Computed values

crystal & symmetry & system & lab value & theory & remark & result \\
\hline
YTaO$_4$ & P2$_1$, No. 4 & - & YTaO4 (M' monoclinic, P2/c): formation enthalpy -2067 kJ/mol (powder, 298 K, oxide melt solution calorimetry with literature oxide enthalpies) & PBE & doubtful: it includes the strain energy of another functional's geometry & formation enthalpy -3.2 eV per atom \\
ReO$_3$ & P6$_3$22, No. 182 & +1.5% biaxial strain in the (0001) plane & - & PBE & doubtful: the average over energy may be far from the value at the Fermi level itself, and can even change the other way & average DOS within approximately ±0.4 eV of the Fermi level 0.262 states/eV per atom \\
VPt3Se8 & P-3m1 & - & - & PBE+D3(BJ) & - & unit-cell parameter a 7.419 Å; c-axis length 5.036 Å; crystal density 8.770 g cm⁻³; average distance from each atom to its closest neighbor 2.515 Å; mean spacing of neighbouring layers 5.036 Å \\
Cu$_4$NH & P$\bar{4}$2m, No. 111 & +1.2% biaxial strain in the (001) plane & - & LDA & - & theoretical energy of the lowest unoccupied state relative to the highest occupied state 0.000 eV \\
PdNiSi$_2$ & Pmc2$_1$, No. 26 & - & - & LDA & - & average DOS within approximately ±0.4 eV of the Fermi level 0.271 states/eV per atom \\
LaPdGa$_3$ & I$\bar{4}$m2, No. 119 & (100) facet, d$_{slab}$ = 8.5 Å & - & MACE-MPA-0 (machine-learned potential) & - & surface energy σ 1.0 J/m^2 \\
InSb-I & - & As atom occupying a Sb lattice site, substituted fraction x = 1/16 & - & r2SCAN & - & unit-cell parameter a 6.530 Å; ⟨d⟩ from the doped site to its 4 NNs 2.688 Å; relative change in volume per atom -1.214 % \\
ScInN$_2$ & R$\bar{3}$m, No. 166 & Ti atom occupying an In lattice site, substituted fraction x = 1/8 & - & PBE & - & theoretical largest spacing between adjacent energy levels near the Fermi level 1.054 eV; theoretical energy of the lowest unoccupied state relative to the highest occupied state 0.000 eV \\
rock-salt ScBi & Fm$\bar{3}$m, No. 225 & (110) facet, d$_{slab}$ = 14.7 Å & - & PBE & doubtful: it includes the strain energy of another functional's geometry & surface energy σ 0.9 J/m^2 \\
CoNiAl$_2$ & I4/mmm, No. 139 & - & - & PBE & - & unit-cell parameter a 4.051 Å; c-axis length 11.61 Å; crystal density 5.980 g cm⁻³; average distance from each atom to its closest neighbor 2.478 Å; minimum distance between any two atoms 2.476 Å \\
half-Heusler TaRuSb & - & Ir atom occupying a Ru lattice site, substituted fraction x = 1/8 & - & PBE & doubtful & substitutional energy 0.3 eV \\
MgZn$_2$O$_3$ & C2/m, No. 12 & neutral O-site vacancy (site 2 of 4), 24-atom supercell, elemental reference states & - & PBEsol & - & formation energy E$_f$ 4.8 eV \\
SnPtS$_3$Se & Pm, No. 6 & vanadium atom occupying a Sn lattice site, substituted fraction x = 1/4 & - & PBE+D3(BJ) & - & net μ$_{spin}$ per cell 1.074 μB; largest on-site spin moment 1.282 μB \\
ZrTi$_2$SnTe$_8$ & P2/m, No. 10 & two-dimensional (2D) nanosheet, 2 monolayers & - & PBE+D3(BJ) & - & work function Φ 5.0 eV \\
LiNbO3-type LiTaO$_3$ & - & (11$\bar{2}$0) facet, d$_{slab}$ = 5.1 Å & - & PBE & doubtful: it includes the strain energy of another functional's geometry & surface energy σ 1.0 J/m^2 \\
YTaW$_4$ & F$\bar{4}$3m, No. 216 & neutral Ta-on-W antisite, 24-atom supercell, elemental reference states & - & MACE-MPA-0 (machine-learned potential) & - & formation energy E$_f$ 0.3 eV \\
InAl$_2$GaAs$_3$Sb & Cm, No. 8 & - & - & PBEsol & - & cell volume per atom 26 Å³/atom \\
Ta3AlC2 & P63/mmc & Zn substituting for Al, 25% Zn & - & PBE & - & average DOS within approximately ±0.4 eV of the Fermi level 0.283 states/eV per atom \\
MnFe$_2$Pd$_3$Ni$_6$ & Pm, No. 6 & neutral Ni-site vacancy (next to 2 Fe, 2 Mn, 4 Ni and 4 Pd), 24-atom simulation cell & - & PBEsol & - & average DOS within approximately ±0.4 eV of the Fermi level 0.791 states/eV per atom; degree of spin polarisation around E$_F$ -39.80 %; net μ$_{spin}$ per cell 28.04 μB; largest on-site spin moment 3.505 μB \\
NiSi & - & slab model of the (001) surface, thickness ~11 Å, Pd replacing the outermost Ni atoms & - & LDA & - & theoretical VBM–CBM gap 0.0 eV \\
Zn$_2$SnGeO$_6$ & R3, No. 146 & - & - & PBEsol & - & theoretical largest spacing between adjacent energy levels near the Fermi level 1.383 eV; theoretical energy of the lowest unoccupied state relative to the highest occupied state 1.383 eV \\
BiSbSeTe$_2$ & R3m, No. 160 & - & - & PET-OMat-S+D3(BJ) (machine-learned potential) & - & frequency of the lowest Γ-point optical mode (negative values denote imaginary frequencies) 46.08 cm⁻¹ \\
RuCoNiAl & F$\bar{4}$3m, No. 216 & - & - & PBEsol & - & unit-cell parameter a 5.746 Å; crystal density 8.602 g cm⁻³; average distance from each atom to its closest neighbor 2.488 Å; minimum distance between any two atoms 2.488 Å \\
CdZnTe$_2$ & P3m1, No. 156 & - & - & PBE & - & cell volume per atom 33 Å³/atom \\